Calculated properties

With PET-OMat-S (machine-learned potential), we obtain for SnAuLi₂ in F-43m (at 6 GPa) a V/N of 16.0 Å³ per atom. Experiment gives SnAuLi2 (F-43m) at ambient pressure a volume of 16.68 Å³/atom (diffraction).